Simulation summary

Task: estimate the GGA-PBEsol result for Al2NiTa (I4/mmm) (at a pressure of 6 GPa).
Answer: lattice constant a 3.809 Å, unit cell dimension c 7.698 Å, mass density 8.731 g/cm^3, nearest-neighbor distance averaged over all atoms 2.693 Å, d_min(Ni–first shell) 2.693 Å and maximum first-shell Ni–neighbour separation r_max 2.708 Å

Task: estimate the BLYP result for a 2D form of MoTe4W.
Answer: E_vac − E_VBM 4.46 eV

Q: What does r²SCAN give for AlBi2FeO6 (R3) (remark: doubtful: it includes the strain energy of another functional's geometry)?
A: The E_form is -1.91 eV/atom.

Q: What does MACE-MPA-0 (machine-learned potential) give for a 2D form of ZnO (zinc monoxide) (strained +0.75% along both in-plane axes)?
A: The energy relative to the unstrained structure is 2.235 meV/atom and the average in-plane stress (tensile positive) is 1.135 N/m.

Q: What does GGA-PBEsol give for HfO8SiZr2 (I-42m)?
A: The average electron effective mass is 1.41 mₑ.

Task: estimate the GGA-PBE result for O9P2Te2 (Cc) (+1.5% [100] uniaxial strain, lateral dimensions fixed).
Answer: theoretical bandgap energy 3.59 eV
When unstrained O9P2Te2 (Cc) is measured, the band gap is 4.3 eV.

Task: estimate the GGA-PBEsol result for Ba3Hf2O9Sn (P4/mmm).
Answer: direction-averaged hole mass mh (harmonic mean) 1.291 mₑ, isotropic shear modulus μ (Hill approximation) 102.5 GPa, Young's modulus E in the Hill approximation 254.4 GPa, elastic stiffness c11 321.5 GPa and elastic stiffness c12 82.74 GPa

Q: What does GGA-PBEsol give for Ba2InSe5Y (Cmc21) (+4.5% (001) biaxial strain)?
A: The direction-averaged hole mass mh (harmonic mean) is 0.482 mₑ, the energy relative to the unstrained structure is 20.92 meV/atom and the ⟨σ∥⟩ (tension positive) is 2.528 GPa.

Task: estimate the GGA-PBE result for AlAs2In3P2 (R3m).
Answer: V/N 26.4 Å³ per atom

Task: estimate the GGA-PBE result for Al3As2Ga2P3 (R3m) (+0.75% strain applied along the [0001] axis).
Answer: V/N 22.0 Å³ per atom

Task: estimate the PET-MAD-S 1.6 (machine-learned potential) result for AlAsIn2Sb2 (Pm).
Answer: E_form -0.28 eV/atom

Q: What does GGA-PBEsol give for Al4CuNi (Cmmm)?
A: The V/N is 15.4 Å³ per atom.

Task: estimate the GGA-PBEsol result for Mg2HfZrO6 (Fm-3m).
Answer: average electron effective mass 0.24 mₑ

Q: What does GGA-PBE give for GaN2Sc (C2/m)?
A: The ΔE relative to the C2 configuration is -4.923 meV/atom.

Q: What does r²SCAN+D3(BJ) give for BiSbSe2Te (R3m)?
A: The average electron effective mass is 0.22 mₑ.

Task: estimate the GGA-PBEsol result for CeSn3 (Pm-3m).
Answer: average DOS within approximately ±0.2 eV of the Fermi level 1.334 states/eV per atom, isotropic shear modulus μ (Hill approximation) 39.41 GPa, Young's modulus E in the Hill approximation 100.0 GPa, elastic stiffness c11 109.5 GPa, elastic stiffness c12 53.35 GPa and elastic stiffness c44 49.46 GPa
Experiment gives CeSn3 (Pm-3m) a Young's modulus of 69 GPa (nanoindentation) and a C11 of 81 GPa.

Q: What does LAK give for B2FeNi (Pmc21) (+1.6% strain applied along the [010] axis) (remark: doubtful)?
A: The average DOS within approximately ±0.2 eV of the Fermi level is 0.138 states/eV per atom.

Task: estimate the SevenNet-0 (machine-learned potential) result for Al2LaO6Y (I-42m) (-1.5% (001) biaxial strain, out-of-plane dimension fixed).
Answer: energy relative to the unstrained structure 6.326 meV/atom and ⟨σ∥⟩ (tension positive) -6.533 GPa

Task: estimate the GGA-PBEsol result for cubic germanium(II) sulfide (Fm-3m).
Answer: lattice constant a 5.337 Å, mass density 4.574 g/cm^3 and nearest-neighbor distance averaged over all atoms 2.669 Å
Measurements on GeS (amorphous) find a density of 3.31 g/cm³ (red-brown form, specific gravity).

Task: estimate the GGA-PBE result for Ge3N4 (trigermanium tetranitride) (I-43d).
Answer: mass density 5.602 g/cm^3, nearest-neighbor distance averaged over all atoms 1.864 Å, lattice constant a 6.874 Å and mean distance between the germanium site and the 4 closest atoms 1.864 Å
Measurements on Ge3N4 (phase not stated) find a density of 5.25 g/cm³ (300 K).

Q: What does GGA-PBEsol give for AlB3Cr (Cm) (-3% (001) biaxial strain)?
A: The V/N is 8.5 Å³ per atom.

Q: What does GGA-PBE give for Hf2O8SiSn (Imm2)?
A: The V/N is 11.4 Å³ per atom.

Task: estimate the GGA-PBEsol result for O6PbRu2Sr (I-42m).
Answer: average DOS within approximately ±0.2 eV of the Fermi level 0.561 states/eV per atom, spin polarisation in the vicinity of the Fermi level -24.50 % and largest atomic spin magnetic moment 0.809 μ_B

Task: estimate the TPSS result for TiMoN2 (P-6m2).
Answer: average DOS within approximately ±0.2 eV of the Fermi level 0.507 states/eV per atom

Q: What does revTPSS give for NbO8Rb3 (I-42m) (-1.5% (100) biaxial strain)?
A: The theoretical bandgap energy is 2.99 eV.

Q: What does GGA-PBE give for α-disodium disulfide?
A: The lattice constant a is 7.672 Å, the unit cell dimension c is 5.383 Å, the mass density is 1.999 g/cm^3, the nearest-neighbor distance averaged over all atoms is 2.527 Å and the closest interatomic contact involving sodium is 2.860 Å.
In experiments on it, a = 7.629, c = 5.394 Å (X-ray rotation and powder photographs) and the density is 2.01 g/cm³ (α, Na2O2 type).

Task: estimate the GGA-PBEsol result for GeHfNbO8Si (Cm).
Answer: average DOS within approximately ±0.4 eV of the Fermi level 0.250 states/eV per atom

Q: What does AM05 give for Pb3SnTe4 (P4/mmm) (+2.4% (001) biaxial strain, out-of-plane dimension fixed) (remark: doubtful)?
A: The energy relative to the unstrained structure is 14.23 meV/atom.

Q: What does LDA give for TiTaO4 (Cmmm)?
A: The average DOS within approximately ±0.2 eV of the Fermi level is 0.658 states/eV per atom and the largest atomic spin magnetic moment is 0.001 μ_B.

Q: What does MS2 give for wurtzite gallium monophosphide (P63mc) (+1% strain applied along the [11-20] axis)?
A: The theoretical bandgap energy is 1.67 eV.
Measurements on GaP (P63mc) find a band gap of 2.19 eV (nanostructure, film, 10 K, photoluminescence excitation).

Task: estimate the GGA-PBEsol result for HfO8Ti2W (Cm) (+4.5% [010] uniaxial strain, lateral dimensions fixed).
Answer: average DOS within approximately ±0.4 eV of the Fermi level 0.335 states/eV per atom, energy relative to the unstrained structure 27.22 meV/atom and stress along the uniaxial loading direction (positive for tension) 14.35 GPa

Task: estimate the r²SCAN result for CuAu-I-type MnNi (at a pressure of 9 GPa) (remark: doubtful: the run may have ended in a false, metastable or unconverged electronic or spin state).
Answer: V/N 11.4 Å³ per atom
As measured, MnNi (P4/mmm) at ambient pressure has a volume of 11.89 Å³/atom (diffraction).